First-principles data

1. In2GaAlSe6 (R3): PBE (remark: without LO-TO splitting) highest zone-center phonon 262 cm⁻¹
2. hexagonal ordered Sc0.5Al0.5N (P-6m2), constrained to the InAlN2 lattice: PBEsol (remark: without LO-TO splitting) highest zone-center phonon 623 cm⁻¹
3. InBNP (P3m1): PBEsol (remark: without LO-TO splitting) highest zone-center phonon 928 cm⁻¹
4. FeSi-type CoSi, -3% biaxial strain parallel to (001): PBEsol (remark: without LO-TO splitting) highest zone-center phonon 483 cm⁻¹; vs experiment: unstrained CoSi (P213): highest zone-centre phonon = 420 cm⁻¹ (single crystal, infrared reflectivity)
5. B2 MnPd (Pm-3m): SevenNet-l3i5 (machine-learned potential) (remark: not the ground state; without LO-TO splitting) highest zone-center phonon 132 cm⁻¹
6. rhombohedral Cu3 Ru1 (R-3m): PET-OMat-S (machine-learned potential) (remark: without LO-TO splitting) highest zone-center phonon 246 cm⁻¹
7. KMgAs (P4/nmm), +3% biaxial strain in the (100) plane: PW91 (remark: without LO-TO splitting) highest zone-center phonon 279 cm⁻¹
8. La2BiScO6 (P4/mmm): PET-OMat-S (machine-learned potential) (remark: without LO-TO splitting) highest zone-center phonon 651 cm⁻¹
9. SnSi2 (I-4m2), +1.6% biaxial strain in the (110) plane, other dimensions held: PBEsol (remark: without LO-TO splitting) highest zone-center phonon 423 cm⁻¹
10. monoclinic Al4 Ga1 N6 Y1 (Cm): PET-OMAD-S+D3(BJ) (machine-learned potential) (remark: without LO-TO splitting) highest zone-center phonon 786 cm⁻¹
11. monoclinic Ge5 Pb3 (Cm): PBE (remark: without LO-TO splitting) highest zone-center phonon 227 cm⁻¹
12. tetragonal BaC2: CHGNet 0.3.0 (machine-learned potential) (remark: without LO-TO splitting) highest zone-center phonon 1859 cm⁻¹; vs experiment: highest zone-centre phonon = 1832 cm⁻¹ (powder)